First-principles data

MoCo3 in Pm-3m
functional: r2SCAN
E_form: 0.17 eV atom⁻¹
experimental value: MoCo3 (P63/mmc): formation enthalpy -21.2 kJ/mol (298 K, solid-electrolyte emf data)

Ga7P4Sb3 in R3m
functional: BEEF-vdW
E_form: -0.24 eV atom⁻¹

ordered Pt2Ge0.5Si0.5 in P4/mmm
functional: HSE06
E_form: -0.71 eV atom⁻¹

TaTiGe2Si2 in C2/m
functional: SOGGA
E_form: -0.47 eV atom⁻¹